formula; symmetry; case; functional; remark; result; measured
SnVO4; I41md; -; r2SCAN+U; -; atomic volume 11.0 Å3/atom; -
rock-salt TiN; Fm-3m; -; DFT (r2SCAN); -; K0 298 GPa; bulk modulus 292 GPa
rhombohedral Mg₃Si₉B₃₆C; R3m, no. 160; -; derived from r2SCAN and from diffusion Monte Carlo on cohesion (with LDA's fixed nodes); -; cohesive energy density (CED) from diffusion quantum Monte Carlo 0.574 eV/Å³; -
β-HgS; F-43m; -; DFT (r2SCAN); -; "crystal density 7.42 g/cc; cohesive energy per atom 1.92 eV atom⁻¹; D(EF) 0.004 per eV per atom"; density 7.712 g/cm³ (metacinnabar, X-ray), cohesive energy 95 kcal/mol (four-coordinate structure)
monoclinic NiTeO₄; P2₁/c, no. 14; -; r2SCAN+U; -; "largest atomic magnetic moment 1.71 μB; magnetisation μ0M 0.00 T; energy by which FM order is favored over the best competing order -16 meV per magnetic atom"; -
rhombohedral LiYS₂; R3̄m, no. 166; -; DFT (r2SCAN); -; formation energy from the elements -2.12 eV atom⁻¹; -
trirutile LiFe₂F₆; P4₂nm, no. 102; -; r2SCAN+U; -; K0 80 GPa; -
orthorhombic Ca(VO)₂(PO₄)₂; Fdd2, no. 43; -; derived from the RPA on the spins' coupling (on r2SCAN+U's orbitals); too small to rank the orders; ΔE_RPA = E(FM) − E(lowest antiparallel order) 0.0 meV per magnetic atom; -
rock-salt CaTe; Fm-3m; -; r2SCAN+rVV10; -; calculated smallest valence-to-conduction band separation at the same k-point 3.01 eV; -
K2Mn3O7; P-1; -; DFT (r2SCAN); -; "modulus of rigidity (G) 36 GPa; E 95 GPa"; -
hexagonal CsMgBr₃; P6₃/mmc, no. 194; -; r2SCAN+rVV10; -; atomic volume 31.8 Å3/atom; -
orthorhombic Al₄CO₄; Cmc2₁, no. 36; -; evGW0; -; calculated E_gap 6.51 eV; -
Sc2(CN2)3; R-3c; -; DFT (r2SCAN); -; K0 88 GPa; -
orthorhombic BaEr₂NiO₅; Immm, no. 71; -; r2SCAN+U; -; atomic volume 13.4 Å3/atom; volume 13.53 Å³/atom (diffraction)
BaO3; Aea2; -; r2SCANh; -; calculated E_gap 4.06 eV; -
tetragonal Ta₅Ge₃; I4/mcm, no. 140; -; DFT (r2SCAN); -; "modulus of rigidity (G) 107 GPa; E 275 GPa"; -
Ti2VO4; C2221; -; r2SCAN+U; -; "modulus of rigidity (G) 52 GPa; E 141 GPa"; -
monoclinic BeAl₂SiN₄; Pc, no. 7; (0 1 0) facet; DFT (r2SCAN); -; ionization energy 5.75 eV; -
hexagonal LaCo₃GeC; P6/mmm, no. 191; -; DFT (r2SCAN); -; magnetic moment per atom 0.00 μB per atom; -
CaMgAl; Imma; -; r2SCAN+rVV10; -; atomic volume 24.1 Å3/atom; -
HfNi5; F-43m; -; DFT (r2SCAN); -; "orientationally averaged coefficient of linear thermal expansion αL at room temperature from fully quasiharmonic r²SCAN calculations 10.9 ×10⁻⁶ K⁻¹; percentage of the positive CTE contribution offset by negative-Grüneisen modes at room temperature (r2SCAN) 0.00 %"; -
rhombohedral BaAl₂O(BO₃)₂; R32, no. 155; (0001) facet; DFT (r2SCAN); -; ionization energy 3.96 eV; -
RbTl2GeS3; C2/m; (11-1) surface; r2SCAN+rVV10; -; E_surf 0.23 J/m²; -
nchwaningite (Mn₂SiO₃(OH)₂·H₂O); -; -; the RPA on the spins' coupling (on r2SCAN+U's orbitals); -; FM stabilisation energy in the random-phase approximation (RPA) -17 meV per magnetic atom; -